Lattice constant c: theory against experiment

Ba2S3 (I41md): lab: 15.95 Å (experimental cell quoted from ICSD 70058) | calculated: PBEsol 15.91 Å; r2SCAN 16.11 Å; PBE 16.14 Å
GdPd2P2 (I4/mmm): lab: 9.86 Å (ThCr2Si2-type tetragonal, 300 K, powder XRD); 9.858 Å (ThCr2Si2 type, X-ray powder diffraction) | calculated: PBE 9.929 Å; PBEsol 9.834 Å
Rh2VSn (I4/mmm): lab: 7.291 Å (tetragonally distorted Heusler) | calculated: HSE06 6.945 Å; r2SCAN 7.193 Å; PBEsol 7.333 Å; vdW-DF2 7.539 Å; PBE0 6.933 Å
Cr2GaN (P63/mmc): lab: 12.7 Å; 12.722 Å (powder XRD); 12.77 Å (211 MAX phase) | calculated: r2SCAN 12.74 Å; PBEsol 12.19 Å
ThOSe (P4/nmm): lab: 7.019 Å (PbFCl type, X-ray diffraction); 7.03 Å (PbFCl type); 7.02 Å (PbFCl type) | calculated: PBE 7.104 Å; LDA 6.929 Å; r2SCAN 7.069 Å; HSEsol 6.978 Å; PBE0 7.055 Å
NiAs-type PdSb: lab: 5.593 Å (NiAs type, 298 K); 5.594 Å (hP4, X-ray diffraction); 5.592 Å (B8_1 (NiAs type)) | calculated: PBE 5.691 Å; PBEsol 5.573 Å; r2SCAN 5.646 Å; LDA 5.533 Å
Nb4N5 (I4/m): lab: 4.27 Å (powder) | calculated: PBEsol 4.261 Å; r2SCAN 4.278 Å; PBE 4.29 Å
ThPt2Si2 (P4/nmm): lab: 9.784 Å (diffraction) | calculated: r2SCAN 9.803 Å
1T-ZrSe2: lab: 6.16 Å (1T) | calculated: PBE0 6.786 Å; r2SCAN 6.418 Å; PBEsol 6.136 Å; PBE 6.883 Å; HSE06 6.777 Å
LaMnO3 (R-3c): lab: 13.276 Å (diffraction); 13.488 Å (rhombohedral perovskite); 13.363 Å (diffraction); 13.367 Å (trigonal R-3c, polycrystal, XRD Rietveld) | calculated: r2SCAN 13.38 Å; PBE 13.44 Å
joséite-B (Bi4Te2S): lab: 40.83 Å (joseite B); 40.75 Å (joséite-B) | calculated: r2SCAN+D3(BJ) 42.05 Å
AcCl3 (P63/m): lab: 4.56 Å (hexagonal) | calculated: r2SCAN 4.567 Å